{"formula": "BLaRh3", "sg": "Pm-3m", "xc": "r2SCAN meta-GGA", "volume [Å³/atom]": 15, "measured": "volume 15.42 Å³/atom (diffraction)"}
{"formula": "altaite (lead telluride)", "xc": "rev-vdW-DF2", "volume [Å³/atom]": 35, "measured": "volume 33.60 Å³/atom (diffraction)"}